antiperovskite Sr3NBi by r²SCAN → computed band gap 0.57 eV; vs experiment: band gap 0.89 eV (powder, diffuse reflectance)
LaFe2Si (R3m), (11-20) surface, 3.9 Å film by r²SCAN (remark: doubtful) → work function 3.88 eV
thallium iron chloride (Tl3FeCl5) (#69) by GGA-PBEsol → largest spin moment on one atom 3.294 μB
Cd8S3Se5 (#156), neutral missing sulfur atom (site 3 of 3), 48-atom supercell, referenced to the pure elements by r²SCAN → formation energy 3.16 eV
ZrAg4, (110) film, about 14 Å thick ({210} on the underlying cubic axes) by LDA → density of states within about 0.2 eV of the Fermi level 0.419 states/eV per atom
zinc vanadium oxide (ZnVO3) (#63), (010)-oriented surface, 15.2-Å-thick slab by r²SCAN+rVV10 (remark: doubtful: it includes the strain energy of another functional's geometry) → surface energy 0.90 J/m²
Ir-Zn compound Ir4Zn5 (#139) by PET-OMat-S (machine-learned potential) → bulk modulus 179 GPa
TiNb3C2N2 (#139), neutral missing niobium atom (next to 4 C and 2 N), cell size N_atoms = 32 by r²SCAN → mean outward shift of the defect site's first shell of neighbours 0.021 Å, largest shift of a host atom 0.131 Å
Ge2SnTe4 (#12) by r²SCAN → volume 30.4 Å³ per atom
(100) CaCu2GeSe4 surface (#121), 12.2-Å-thick slab by HSE06 → surface energy 0.59 J/m²
NbW2 (P-3m1), (10-10) surface, 7.8 Å film by r²SCAN → work function 4.29 eV
Mn-Ir-Ga compound MnIr4Ga3 (#139), neutral carbon at an interstitial site, cell size N_atoms = 32 by r²SCAN → density of states within about 0.4 eV of the Fermi level 0.276 states/eV per atom, spin polarisation near the Fermi level 32.78 %, net spin moment of the cell 16.5 μB, largest spin moment on one atom 3.825 μB
cesium molybdenum bromide (Cs2MoBr6) (#225), neutral missing cesium atom, cell size N_atoms = 36 by PBEsol+DMFT → largest lasting moment of a d shell in the paramagnet 1.673 μB, largest instantaneous moment of a d shell 2.199 μB
W2TiMoTe8 (P-6m2), neutral Ti-on-W antisite, 36-atom cell, from the pure elements by HSE06 (remark: doubtful: it includes the strain energy of another functional's geometry) → formation energy -1.15 eV
(100) K3H2F surface (#71), 5.8-Å-thick slab by HISS → computed smallest direct gap 4.063 eV
Ag4Cu2Al7In (Cm), far pair by GGA-PBEsol → density of states within about 0.4 eV of the Fermi level 0.346 states/eV per atom, interaction energy of the pair (negative for attraction) -0.092 eV
cesium thallium copper chloride (CsTlCu2Cl4) (#23), (010)-oriented surface, 7.9-Å-thick slab by HSE06 → ionization energy 6.96 eV
Mg-Pt-Ni-Al compound MgPtNiAl (#216) by LDA (remark: doubtful: it includes the strain energy of another functional's geometry) → formation energy -0.72 eV per atom
BiNbO4 (P-1), Au substituting for Nb (site 1 of 2), 1 in 4 by optB88-vdW (remark: doubtful: it includes the strain energy of another functional's geometry) → substitution energy 10.39 eV
LiSnBr3 (R3c) by evGW0@r²SCAN → computed widest gap near the Fermi level 4.834 eV, computed gap between filled and empty levels 4.834 eV
Hf-Fe-Cu compound Hf5Fe4Cu (#123), (110)-oriented surface, 8.7-Å-thick slab by r²SCAN → density of states within about 0.2 eV of the Fermi level 0.724 states/eV per atom, largest spin moment on one atom 2.316 μB
TiNb4WC4 (P-1) by r²SCAN → lattice constant a 3.129 Å, lattice constant b 5.419 Å, lattice constant c 7.593 Å
Mn-Ru-Rh-Ga compound Mn2Ru5RhGa4 (#8) by GGA-PBEsol (remark: not the ground state) → magnetic moment 0.43 μB per atom
VNiGe (P21/m), (110) surface, 11.3 Å film by GGA-PBEsol → work function 4.18 eV